Formula	Space group	Case	Method	Remark	Result	lab value
TiSnSe2Te2	P2/m	-	LDA (VWN)	-	density of states within about 0.2 eV of the Fermi energy 0.550 states/eV per atom	-
Ca₂Al₂S₅	P3̄m1	in the unit cell of Ca₂Al₂Se₅	MN12-SX	-	calculated E_g^dir 2.553 eV	-
ordered VS₀.₅Se₁.₅	Pmm2	in the unit cell of Mo₂SSe₃	HISS	-	magnetic moment per atom 0.3 Bohr magnetons per atom	-
ScAl₂BP₄	Imm2	-	HSE06	-	density of states within about 0.2 eV of the Fermi energy 0.159 states/eV per atom	-
Nb₃Au	Pm3̄n	(111)-plane biaxial strain: +3%	r2SCAN	doubtful	E(ε) − E(0) 18.01 meV per atom	-
chalcopyrite MgSiP₂	-	-1.5% [110] uniaxial strain	GW (G0W0 from r²SCAN)	-	calculated band gap E_g 2.3 eV	unstrained MgSiP2 (chalcopyrite, I-42d): band gap = 2.34 eV (UV-vis-NIR transmittance)
Ti₂S	P6₃/mmc	-	mBEEF	-	density of states within about 0.2 eV of the Fermi energy 0.720 states/eV per atom	-
LaFeCuAl₅	Imm2	under +6.75% shear between [001] and [010]	r2SCAN	-	calculated band gap E_g 0.0 eV	-
Eu₆FeCoC₈	P1̄	-	r2SCAN	-	density of states within about 0.4 eV of the Fermi energy 1.766 states/eV per atom; spin polarization near the Fermi level 83.72 %; maximum site-projected spin moment 6.770 μB	-
IrAl₃	P6₃/mmc	-	TM	-	density of states within about 0.2 eV of the Fermi energy 0.240 states/eV per atom	-
C₇H₈N₄Te	P2₁	-	rVV10	doubtful: the cell isn't fully relaxed	conduction-band effective mass 4.47 m_0	-
USbTe	I4/mmm	-	r2SCAN	doubtful	lowest optical-branch frequency at the BZ center (negative for an imaginary mode) 52.97 cm⁻¹	-
C₂N₂S₃	Pnma	-	rVV10	-	lowest optical-branch frequency at the BZ center (negative for an imaginary mode) 40.26 cm⁻¹	-
Cu₄Zr₂Te₅S	Cm	(001)-plane biaxial strain: +1.5%	GW (G0W0 from r²SCAN)	-	calculated band gap E_g 0.7 eV	-
Pb2GeO4	I4/mmm	-	MACE-MPA-0 (machine-learned potential)	-	atomic volume 14 Å³/atom	-
TiNb2Ru4Al	R-3m	-	PBEsol	-	lowest optical-branch frequency at the BZ center (negative for an imaginary mode) 129.1 cm⁻¹	-
LaCrB4	Cmmm	-	LDA	doubtful: it includes the strain energy of another functional's geometry	formation energy per atom -0.5 eV atom⁻¹	-
TiNbSi₂As₂	P4mm	-	PBEsol	without LO-TO splitting	top zone-centre optical mode 425 cm⁻¹	-
La2Pt5Si2	P4/mmm	-	PBEsol	-	atomic volume 18 Å³/atom	-
Pb₂FeTaO₆	P4/mmm	-	r2SCAN	not the ground state	formation energy per atom -2.0 eV atom⁻¹	-
In₅Ga₃Te₄Se₄	P3m1	pressurized to 2 GPa	HSE06+D3	-	lattice constant a 4.009 angstrom; unit-cell edge length c 33.13 angstrom; mass density 5.796 g/cm^3; average nearest-neighbour interatomic distance 2.630 angstrom; shortest bond length from In to its first coordination sphere 2.594 angstrom; maximum distance from In to its first-shell neighbors 2.767 angstrom	-
CAl₄Cl₆O	R3m	pressurized to 2 GPa	r²SCAN+D4	-	calculated E_g^dir 2.708 eV	-
Rb₂PdF₃Cl	Amm2	-	SevenNet-0 (machine-learned potential)	-	formation energy per atom -2.0 eV atom⁻¹	-
HfZr2Zn3	I4/mmm	-	optPBE-vdW	doubtful: it includes the strain energy of another functional's geometry	formation energy per atom -0.3 eV atom⁻¹	-
TiIr3SiGe	P-6m2	-	r2SCAN	-	formation energy per atom -0.1 eV atom⁻¹	-
C15 HfNi₂	-	-	HSE06	-	bulk elastic modulus 187 GPa	-
In4B3As7	R3m	-	TASK	-	density of states within about 0.4 eV of the Fermi energy 0.043 states/eV per atom	-
YPt3Ge	P4mm	-	MACE-MPA-0 (machine-learned potential)	without LO-TO splitting	top zone-centre optical mode 292 cm⁻¹	-
cubic Mn₃Ga	Fm3̄m	(111)-plane biaxial strain: +1%	LDA	-	orbital magnetic moment μ_L of the most magnetic species 0.029 μB; E(ε) − E(0) 2.646 meV per atom; average in-plane normal stress (+ tensile, − compressive) 4.169 GPa	-
Co₂Ga₃	P3̄m1	-	PBEsol	-	formation energy per atom -0.3 eV atom⁻¹	-
C2H7N3O2	P-1	at 3 GPa	rev-vdW-DF2	-	calculated band gap E_g 3.6 eV	-
La₄FeCuCo₂Ge₈	Cm	-	r2SCAN	-	density of states within about 0.4 eV of the Fermi energy 0.510 states/eV per atom	-